{"formula": "NiRuGdSi2", "sg": "I-4m2, No. 119", "case": "+2.25% [001] uniaxial strain", "xc": "LDA (VWN)", "net spin moment [Bohr magnetons per atom]": 1.4}
{"formula": "Sn4SSe2Te", "sg": "Pmmm, No. 47", "xc": "LDA", "V/N [Å³ per atom]": 26}
{"formula": "VOF3", "sg": "Pnc2, No. 30", "xc": "HSEsol", "calculated minimum direct energy gap [eV]": 3.505}
{"formula": "SnGeO4", "sg": "Pmn21, No. 31", "case": "biaxial ε∥ = -1%, (010) plane", "xc": "HSE06@PBE", "calculated band gap Eg [eV]": 2.5}
{"formula": "CaC2-type SrC2", "case": "+3% strain along the [110] axis, no transverse cell relaxation", "xc": "PET-OMAD-S (machine-learned potential)", "remark": "without LO-TO splitting", "top zone-centre optical mode [cm⁻¹]": 1855, "measured": "unstrained SrC2 (I4/mmm): highest zone-centre phonon = 1850 cm⁻¹ (powder)"}
{"formula": "Tl2SbBi", "sg": "P4/mmm, No. 123", "case": "fixed In2SbBi cell", "xc": "LDA", "remark": "doubtful", "average vF [10⁵ m/s]": 5.509}
{"formula": "TaNbO4", "sg": "Pmmm", "xc": "MACE-MPA-0 (machine-learned potential)", "Voigt–Reuss–Hill shear modulus [GPa]": 74.58, "Young's modulus (Voigt–Reuss–Hill average) [GPa]": 201.9, "Poisson's ratio from the Hill-averaged bulk and shear moduli": 0.354, "longitudinal wave speed cL in a polycrystal [km s⁻¹]": 6.539, "polycrystalline transverse sound velocity [km s⁻¹]": 3.111, "θD from elastic constants [K]": 453.4}
{"formula": "Nb3Ta2N5", "sg": "Amm2, No. 38", "xc": "r2SCAN", "remark": "doubtful", "electronic DOS in a window of about ±0.2 eV centered on the Fermi energy [states/eV per atom]": 0.044}
{"formula": "Sn2PbBaO6", "sg": "P4/mmm, No. 123", "xc": "mBJ", "CBM effective mass [m₀]": 0.30}
{"formula": "Zn2CdMg3Te6", "sg": "P3m1, No. 156", "xc": "PBE", "CBM effective mass [m₀]": 0.11}
{"formula": "ZnGa2S4", "case": "sheet", "xc": "r2SCAN", "CBM depth below vacuum [eV]": 3.8}
{"formula": "NbCo3", "sg": "Pm-3m", "case": "on the lattice of NbRu3", "xc": "PBEsol", "net spin moment [Bohr magnetons per atom]": 0.4, "measured": "unstrained NbCo3 (C15, Fd-3m): saturation moment per atom = 0.128 μB"}
{"formula": "In2AlSbAs2", "sg": "P3m1", "case": "+1.6% biaxial strain in the (0001) plane", "xc": "revPBE", "wavenumber of the lowest-lying optical phonon at the Brillouin zone centre (negative if imaginary) [cm⁻¹]": 35.84}
{"formula": "GeSi3", "sg": "P3m1, No. 156", "case": "biaxial ε∥ = +2%, (10-10) plane", "xc": "GFN1-xTB (tight binding)", "V/N [Å³ per atom]": 23}
{"formula": "CuCo3PtNi3", "sg": "P-4m2", "xc": "MACE-MPA-0 (machine-learned potential)", "bulk modulus K [GPa]": 202}
{"formula": "GaScO3", "sg": "R32, No. 155", "case": "under biaxial strain of +2.4% in the (0001) plane, other dimensions fixed", "xc": "B3LYP+D3(BJ)", "calculated band gap Eg [eV]": 5.2}
{"formula": "PbHgZnS3", "sg": "P3m1", "xc": "MACE-MPA-0 (machine-learned potential)", "ΔHf [eV per atom]": -0.4}
{"formula": "chalcopyrite SnZnAs2", "sg": "I-42d, No. 122", "xc": "PBE", "ΔHf [eV per atom]": -0.2, "measured": "formation enthalpy = -58.6 kJ/mol"}
{"formula": "GaIn3Sb4", "sg": "Cm, No. 8", "case": "under biaxial strain of -1.5% in the (001) plane, other dimensions fixed", "xc": "PBE", "calculated band gap Eg [eV]": 0.0}
{"formula": "CaCNi3", "sg": "Pm-3m, No. 221", "xc": "MACE-MPA-0 (machine-learned potential)", "V/N [Å³ per atom]": 12}
{"formula": "GaInN2", "sg": "P3m1, No. 156", "xc": "LDA", "wavenumber of the lowest-lying optical phonon at the Brillouin zone centre (negative if imaginary) [cm⁻¹]": 106.7}
{"formula": "β-WP2", "case": "+2.4% [100] uniaxial strain", "xc": "PBE", "calculated band gap Eg [eV]": 0.0, "measured": "unstrained WP2 (Cmc21): band gap = 0 eV (a metal, no gap)"}
{"formula": "Sc2AlGa3N6", "sg": "Cm", "case": "at 1.5 GPa", "xc": "PBE", "V/N [Å³ per atom]": 11}
{"formula": "AgCoAl", "sg": "R3m", "xc": "EAM (force field)", "remark": "doubtful: it relaxed to a cell whose proportions differ from the given one's by over 8%", "wavenumber of the lowest-lying optical phonon at the Brillouin zone centre (negative if imaginary) [cm⁻¹]": 87.51}
{"formula": "RuCo4Si10", "sg": "Immm", "xc": "PBE", "first-shell Co bond distance (max.) [angstrom]": 2.336}
{"formula": "LaOBiS2", "case": "2D sheet, biaxial in-plane strain ε = -1.6%", "xc": "PBE", "average nearest-neighbor distance [angstrom]": 2.522, "vertical height h between the lowest and highest atoms [angstrom]": 11.53, "shortest S nearest-neighbour distance [angstrom]": 2.513, "first-shell S bond distance (max.) [angstrom]": 2.847}
{"formula": "AlGa5NSb5", "sg": "Cm, No. 8", "xc": "RPBE", "ΔHf [eV per atom]": 0.0}
{"formula": "NiCo3Fe4", "sg": "Pmm2, No. 25", "case": "biaxial ε∥ = +2%, (010) plane", "xc": "EAM (force field)", "V/N [Å³ per atom]": 12}
{"formula": "Sc2GaN3", "sg": "P-3m1", "xc": "SevenNet-l3i5 (machine-learned potential)", "wavenumber of the lowest-lying optical phonon at the Brillouin zone centre (negative if imaginary) [cm⁻¹]": 75.38}
{"formula": "AlGaIn2As4", "sg": "P3m1, No. 156", "xc": "PET-OMat-S (machine-learned potential)", "ΔHf [eV per atom]": -0.3}
{"formula": "Sn2GeSiO8", "sg": "Pmmm", "case": "+1.5% shear strain between [010] and [100]", "xc": "PBEsol", "average nearest-neighbor distance [angstrom]": 1.906, "shortest O nearest-neighbour distance [angstrom]": 1.812, "first-shell O bond distance (max.) [angstrom]": 2.065}
{"formula": "Na6AsBi", "sg": "P-6m2, No. 187", "xc": "PBEsol", "ΔHf [eV per atom]": -0.4}